{"formula": "Al1 Cu1 Ir1 Ru1", "sg": "F-43m", "xc": "hybrid DFT (HSE06)", "calculated band gap [eV]": 0.0}
{"formula": "Ir2CuNiAl4", "sg": "C222", "xc": "r²SCAN-L", "calculated band gap [eV]": 0.0}
{"formula": "wurtzite zinc telluride", "sg": "P63mc", "case": "+1.5% uniaxial strain along [0001]", "expt.": "ZnTe (P63mc): band gap = 2.3 eV (nanostructure, micro-photoluminescence of single nanowires at room temperature)", "xc": "DD-RSH-CAM", "calculated band gap [eV]": 2.4}
{"formula": "chalcopyrite magnesium silicon diphosphide", "expt.": "band gap = 2.03 eV (chalcopyrite)", "xc": "hybrid DFT (HSE06)", "calculated band gap [eV]": 2.0}
{"formula": "CsRb2BiF6", "sg": "R3", "case": "+0.5% biaxial strain in the (0001) plane", "xc": "hybrid DFT (HSE06)", "calculated band gap [eV]": 6.2}
{"formula": "F6 Ge1 H1 Tl1", "sg": "P1", "case": "on the lattice of TlHSnF6", "xc": "DD-r²SCANH", "calculated band gap [eV]": 9.1}
{"formula": "Ca1 Ge1 H1 In1", "sg": "P3m1", "xc": "DFT (r2SCAN)", "calculated band gap [eV]": 0.7}
{"formula": "Fr2CuAgTiS4", "sg": "C222", "xc": "hybrid DFT (HSE06)", "calculated band gap [eV]": 2.5}
{"formula": "Heusler MnFe2Si", "case": "+1.5% uniaxial strain along [001]", "xc": "r²SCAN+SOC", "calculated band gap [eV]": 0.0}
{"formula": "Al4 In1 P5", "sg": "R3m", "xc": "hybrid DFT (HSE06)", "calculated band gap [eV]": 1.8}
{"formula": "Al2 Bi3 Ga2 P1", "sg": "R3m", "xc": "DFT (LDA)", "calculated band gap [eV]": 0.0}
{"formula": "Ge2 La1 Rh2", "sg": "I4/mmm", "xc": "WC", "calculated band gap [eV]": 0.0}
{"formula": "Pd3 S1", "sg": "Cmcm", "xc": "WC", "calculated band gap [eV]": 0.0}
{"formula": "Pd1 Pt1", "sg": "P63/mmc", "case": "on the lattice of PtAu", "xc": "hybrid DFT (HSE06)", "calculated band gap [eV]": 0.0}
{"formula": "Al2 N3 Sc1", "sg": "P3m1", "case": "at 8 GPa", "xc": "HSE12", "calculated band gap [eV]": 4.5}
{"formula": "Br2 K1", "sg": "C2/m", "case": "+4.5% biaxial strain in the (100) plane", "xc": "WC", "calculated band gap [eV]": 2.1}